Computed values

* LiNbWO6 (space group P-421m), electrons: HSE06+SOC Seebeck coefficient S at T = 600 K and doping concentration 1e+18 cm⁻³ -810 μV/K, Seebeck coefficient S at T = 600 K and doping concentration 1e+19 cm⁻³ -612 μV/K, Seebeck coefficient S at T = 600 K and doping concentration 1e+20 cm⁻³ -414 μV/K, Seebeck coefficient S at T = 600 K and doping concentration 1e+21 cm⁻³ -218 μV/K
* tetragonal LaC2 (space group I4/mmm): r2SCAN electrical resistivity at 300 K 16.0 μΩ-cm
* BaI2·2H2O (space group C2/c): r2SCAN high-frequency relative permittivity 3.42, lattice contribution to the permittivity ε_latt 5.97, refractive index n 1.85, birefringence Δn 0.026, reflectance R (hν < Eg) 0.089, electronic contribution to the polarizability 18.1 Å³ per formula unit
* bismuth indium tantalum oxide (Bi2InTaO7) (space group Imma): r2SCAN (remark: has imaginary modes; without LO-TO splitting) highest optical phonon frequency at Γ 910 cm⁻¹
* Ti3Ge (space group I-4), Ge 3d core level, reference: germanium, in space group 227: r2SCAN core-level binding energy referenced to the Fermi level 27.86 eV, XPS binding energy shift -1.50 eV, core-level shift in the initial-state approximation -1.26 eV, relaxation contribution to the binding energy shift -0.23 eV
* barium indium phosphide (BaInP) (space group Pnma): r2SCAN+rVV10 rms displacement u_rms of Ba along [100] at T = 298 K 0.101 Å, square root of the b-axis mean-square displacement of Ba at 298 K 0.103 Å, Ba c-axis RMS displacement at 298 K 0.105 Å, rms displacement u_rms of In along [100] at T = 298 K 0.103 Å, square root of the b-axis mean-square displacement of In at 298 K 0.102 Å, In c-axis RMS displacement at 298 K 0.094 Å
* intermetallic Li2Hg8In3 (space group Cmmm): r2SCAN cell volume per atom 24.5 Å³/atom
* Ca2GaO6Sb (space group P21/c), T = 600 K: r2SCAN upper cut-off frequency enclosing 50% of the integrated spectral thermal conductivity κ(ω) 87 cm⁻¹, upper cut-off frequency enclosing 90% of the integrated spectral thermal conductivity κ(ω) 312 cm⁻¹
* Ga-jadeite (GaNaO6Si2): r2SCAN distance to the convex hull 0.0 meV atom⁻¹, cohesive energy of the solid 5.72 eV atom⁻¹, density 3.89 g/cm^3
* As2OSr4 (space group I4/mmm), p-type conduction: r2SCAN+SOC Seebeck coefficient S at room temperature and doping concentration 1e+18 cm⁻³ 552 μV/K, Seebeck coefficient S at room temperature and doping concentration 1e+19 cm⁻³ 355 μV/K, Seebeck coefficient S at room temperature and doping concentration 1e+20 cm⁻³ 168 μV/K, Seebeck coefficient S at room temperature and doping concentration 1e+21 cm⁻³ 48 μV/K
* ZnCoFe4O8 (space group F-43m): r2SCAN+U total magnetic moment per atom 1.21 μ_B/atom [experimental value: Co0.5Zn0.5Fe2O4 (alloy, Fd-3m): saturation moment per atom = 0.8286 μB (nanostructure, 4 K, VSM to 10 T)]
* mercury zinc oxide (HgZnO2) (space group R-3m): r2SCAN main Raman peak position 658 cm⁻¹, area % of the strongest Raman peak 86, Raman scattering efficiency of the most intense mode 7400 ×10⁻⁹ per cm per sr, Raman efficiency summed over all modes 8500 ×10⁻⁹ per cm per sr, average electronic dielectric constant 6.13
* stannite copper magnesium tin sulfide: r2SCAN (remark: signs depend on the cell's orientation) piezo coefficient d14 -7.8 pC/N, piezo coefficient d36 -3.7 pC/N
* BiSbTe3 (space group R3m): HSE06+SOC intrinsic σ/τ along the a axis at room temperature 0.63 ×10¹⁸ per Ω m s, intrinsic σ/τ along the a axis at 600 K 3.7 ×10¹⁸ per Ω m s, intrinsic σ/τ along the a axis at 900 K 8.4 ×10¹⁸ per Ω m s, ratio of c-axis electrical conductivity to relaxation time at room temperature without doping 0.17 ×10¹⁸ per Ω m s, ratio of c-axis electrical conductivity to relaxation time at 600 K without doping 1.0 ×10¹⁸ per Ω m s, ratio of c-axis electrical conductivity to relaxation time at 900 K without doping 2.4 ×10¹⁸ per Ω m s
* pilsenite (Bi4Te3) (space group R-3m): r2SCAN+rVV10 centroid of the Bi-projected phonon DOS 71 cm⁻¹, centroid of the Te-projected phonon DOS 89 cm⁻¹
* weberite-type La3TaO7 (space group Cmcm), holes: HSE06+SOC Seebeck coefficient S at T = 600 K and doping concentration 1e+18 cm⁻³ 704 μV/K, Seebeck coefficient S at T = 600 K and doping concentration 1e+19 cm⁻³ 506 μV/K, Seebeck coefficient S at T = 600 K and doping concentration 1e+20 cm⁻³ 310 μV/K, Seebeck coefficient S at T = 600 K and doping concentration 1e+21 cm⁻³ 132 μV/K